DFT results

PBE predicts that VSnHfSe6 in P3m1, #156 has a density of states within about 0.2 eV of the Fermi level of 0.335 states/eV per atom, a spin polarisation near the Fermi level of 66.29 % and a largest spin moment on one atom of 1.822 μB.
PET-OMAD-S (machine-learned potential) predicts that rocksalt LiCl in Fm-3m, #225 (-1% equibiaxial strain in (110)) (remark: without LO-TO splitting) has a highest zone-center phonon of 223 cm-1. In experiments on LiCl (Fm-3m), the highest zone-centre phonon is 201 cm⁻¹ (film, far-infrared transmission).